Calculated properties

[MACE-MPA-0 (machine-learned potential)] O4 Sn3 Zn1 in No. 221: atomic volume = 15.9 A^3/atom
[GGA-PBEsol] Ag3 Cd1(0001) in No. 194, 4.8 Å thick layer: DOS within ~0.2 eV of EF = 0.357 states/eV per atom
[PBE+D3(BJ)] black As, 2D form, thickness 1 layer: electron affinity (EA) = 3.80 eV
[GGA-PBEsol] Ag1 Lu1 Se2(001) in No. 19, 6.7 Å thick layer: electron affinity (EA) = 4.04 eV
[GGA-PBEsol] Cd6 S1 Se5 in No. 146, neutral cadmium vacancy defect (site 4 of 4), pure-element reservoirs, 24-atom supercell: ΔEf = 3.50 eV
[MACE-MPA-0+D3(BJ) (machine-learned potential)] Al1 La2 O6 Sc1 in No. 148: bulk modulus B0 = 182 GPa
[r²SCAN] WMoSi4 in Cmmm, (100) surface, 9.1 Å film: work function φ = 4.24 eV
[PBE+D3(BJ)] Hf1 S4 Zr1 in No. 2: mass per unit volume = 5.069 g/cm^3, average nearest-neighbor distance = 2.542 Å, mean separation ⟨d⟩ between zirconium and its 6 closest neighbors = 2.557 Å
[GGA-PBE] Mo1 W5(010) in No. 65, 4.5 Å thick layer: DOS within ~0.2 eV of EF = 1.028 states/eV per atom
[DFT-LDA] MgCdCl4 in P2/c, sheet, 1 layer: energy of cleavage = 0.15 J m-2
[GGA-PBEsol] Hf1 S8 Ti2 Zr1 in No. 6, copper atom occupying a titanium lattice site (site 1 of 2), 1 in every 4 substituted: substitution energy E_sub = 4.98 eV
[rev-vdW-DF2] orthorhombic PtSi in Pnma, (001) surface, 11.8 Å film: work function φ = 4.83 eV; vs lab value: PtSi (Pnma): work function 5.4 eV (approximate mid-value of reported values)
[optB88-vdW] Pb2 S1 Se1(11-20) in No. 156, 4.2 Å thick layer: electron affinity (EA) = 3.56 eV
[GGA-PBE] Cu5 Ni1(010) in No. 12, 5.4 Å thick layer (remark: doubtful): DOS within ~0.2 eV of EF = 0.432 states/eV per atom
[GGA-PBE] Al5 In1 Y2 in No. 139: atomic volume = 20.3 A^3/atom
[SevenNet-l3i5 (machine-learned potential)] MgZn2O3 in Cmc21: atomic volume = 12.4 A^3/atom
[GGA-PBEsol] B1 Co1 Fe1(010) in No. 46, 5.0 Å thick layer: total magnetic moment per atom = 1.07 μB per atom
[LAK] K1 O2 Sb1(001) in No. 15, 4.6 Å thick layer: electron affinity (EA) = 2.03 eV
[GGA-PBEsol] LuBiV2O8 in I-4 (remark: doubtful): hole conductivity effective mass (directional harmonic mean) = 1.499 m_e
[GGA-PBEsol] Sn9Pb3O16 in C222: ΔHf = -1.22 eV per atom
[SevenNet-l3i5 (machine-learned potential)] As2 Cd2 Sr1 in No. 164: atomic volume = 26.6 A^3/atom
[r²SCAN] Co1 Ni2 Si6(100) in No. 71, 7.5 Å thick layer: work function φ = 4.99 eV
[revTPSS] B20 RuSi, neutral silicon vacancy defect, silicon-rich, 32 atoms/cell (remark: doubtful: it includes the strain energy of another functional's geometry): ΔEf = 3.55 eV
[PET-OMat-S (machine-learned potential)] delta-Ni2Al3(0001), 19.7 Å thick layer: E_surf = 1.67 J m-2
[GGA-PBEsol] Cu1 Ru1 Ti1 W1(110) in No. 99, 8.8 Å thick layer: average nearest-neighbor distance = 2.526 Å, distance between the top and bottom atomic planes of the slab = 7.415 Å, shortest interatomic distance d_min = 2.481 Å
[PBE0] Ga2 S1 Se1 in No. 187: computed largest gap near EF = 2.695 eV, computed ε(lowest unoccupied) − ε(highest occupied) = 2.695 eV
[r2SCAN+rVV10] 2H ε-GaSe, 2D form, 3 layers thick: ionisation energy = 5.57 eV; vs lab value: GaSe (P-6m2): ionisation energy 5.4 eV (ultraviolet photoemission in ultrahigh vacuum)
[GGA-PBE] Bi1 Na2 O4 Sb1 in No. 5: hole conductivity effective mass (directional harmonic mean) = 1.027 m_e, G_VRH = 20.96 GPa, Young's modulus (Voigt–Reuss–Hill average) = 52.76 GPa, highest phonon frequency at q = 0 for the cell used in the calculation = 564.1 cm^-1, energy relative to the composition-weighted average of NaBiO2 and NaSbO2 in their C2/c forms = -0.930 meV per atom, isotropic Poisson ratio (VRH) = 0.259
[rev-vdW-DF2] Se4 Sn1 V1 in No. 10: DOS within ~0.4 eV of EF = 0.627 states/eV per atom, spin polarization near EF = 28.74 %, maximum local spin moment = 0.702 μB
[GGA-PBE] B4 N3 P1 in No. 8: hole conductivity effective mass (directional harmonic mean) = 0.324 m_e, G_VRH = 259.3 GPa, Young's modulus (Voigt–Reuss–Hill average) = 592.9 GPa, isotropic Poisson ratio (VRH) = 0.143, estimated Vickers hardness (empirical correlation) = 39.16 GPa
[LDA (VWN)] L12 Pd3Fe(111) in No. 221, 11.2 Å thick layer: DOS within ~0.2 eV of EF = 1.029 states/eV per atom, spin polarization near EF = -49.50 %, maximum local spin moment = 3.280 μB
[GGA-PBEsol] Pt1 Zn1 Zr2(110) in No. 99, 9.5 Å thick layer: DOS within ~0.2 eV of EF = 0.693 states/eV per atom